Calculated properties

| crystal | space group | system | functional | remark | result | experiment |
|---|---|---|---|---|---|---|
| Al2CoRu | P4/mmm | - | SCAN | - | D(E) averaged from about 0.2 eV below to about 0.2 eV above EF 0.441 states/eV per atom; average electron speed at the Fermi level 4.961 10⁵ m/s | - |
| HfZr2Nb2N5 | R3m | -0.5% uniaxial strain along [0001] | MACE-MPA-0 (machine-learned potential) | - | strain energy Es 0.210 meV per atom; longitudinal stress in uniaxial tension (+) or compression (−) -1.142 GPa | - |
| WSSe | - | sheet | DFT-PBE | doubtful | EA 4.07 eV | - |
| β-brass (ZnCu) | Pm-3m | at 10 gigapascals | PET-OMAD-S (machine-learned potential) | - | V/N 11.5 A^3/atom | ZnCu (Pm-3m) at ambient pressure: volume 12.77 Å³/atom (diffraction) |
| BiSnMn | Fmmm | - | DFT (LDA) | - | lowest optical phonon frequency at Γ (imaginary shown as negative) 73.82 1/cm | - |
| 2H-niobium(IV) sulfide | - | at 0.5 gigapascals | DFT (LDA) | - | V/N 18.2 A^3/atom | - |
| WMoTi2CN | Imm2 | - | optB88-vdW | - | D(E) averaged from about 0.2 eV below to about 0.2 eV above EF 0.820 states/eV per atom | - |
| LaSi2NbO8 | I-4m2 | biaxially strained by +0.75% in the (001) plane | PBE0@PBE | - | theoretical min. direct gap 5.110 eV | - |
| NbGaSn2O6 | P4/mmm | - | mBJ | doubtful | conduction-band effective mass 0.52 m_e | - |
| Bi2CoHf6 | P-62m | biaxially strained by +3% in the (0001) plane | LDA (VWN) | - | D(E) averaged from about 0.2 eV below to about 0.2 eV above EF 0.697 states/eV per atom | - |
| LuNi2B2Ge | I4/mmm | - | DFT-PBE | - | D(E) averaged from about 0.2 eV below to about 0.2 eV above EF 0.361 states/eV per atom | - |
| cubic perovskite NbSrO3 | Pm-3m | biaxially strained by -2.4% in the (001) plane | DFT-PBEsol | - | avg. in-plane stress (+ = tension) -11.09 GPa | - |